Computed values

When hexagonal boron nitride [P-6m2] (+1% [0001] uniaxial strain) is calculated with DFT-LDA, the average volume per atom is 8.7 Å3/atom. As measured, unstrained BN (F-43m) has a volume of 5.91 Å³/atom (diffraction).
When alpha-tin(II) oxide (-1% [110] uniaxial strain) is calculated with rVV10, the average volume per atom is 18.6 Å3/atom. Measurements on unstrained SnO (P4/nmm) find a volume of 18.13 Å³/atom (296 K, diffraction).
We ran rVV10 on triclinic Al2Cl2IBr3 [P1] and found that its average volume per atom is 27.8 Å3/atom.
We ran r²SCAN on cubic ordered Zr0.5Ti0.5Zn2 [F-43m] (under biaxial strain of +1.5% in the (001) plane) and found that its average volume per atom is 16.0 Å3/atom.
When Ag2Te2Se [C2/m] is calculated with r²SCAN, the average volume per atom is 26.4 Å3/atom.
We ran MS1 on cubic Ni2Ti [Fd-3m] and found that its average volume per atom is 12.1 Å3/atom.
We ran GGA-PBEsol on rhombohedral SnZn3 [R-3m] and found that its average volume per atom is 18.0 Å3/atom.
When NbNi [Pmma] is calculated with PET-OMat-S (machine-learned potential), the average volume per atom is 14.4 Å3/atom.
We ran vdW-DF3-opt2 on trigonal Zn4Hg2S3Se3 [P3m1] (-2% [0001] uniaxial strain) and found that its average volume per atom is 23.1 Å3/atom.
We ran GGA-PBEsol on tetragonal ZnTi2Hf [P4/mmm] and found that its average volume per atom is 16.8 Å3/atom.
When tetragonal ScGe2NbO8 [I-4] is calculated with CAM-B3LYP, the average volume per atom is 10.0 Å3/atom.
When rhombohedral Cd2SrTeO6 [R-3] is calculated with r²SCAN, the average volume per atom is 13.9 Å3/atom.